DFT results

According to GGA-PBEsol, Ga2Li6Zn (C2/m, monoclinic) has a volume of 17.4 Å³ per atom.
In the lab, NiAl (Pm-3m) shows a volume of 11.96 Å³/atom (diffraction). According to EAM (force field), nickel monoaluminide (R-3m, rhombohedral) has a volume of 13.3 Å³ per atom.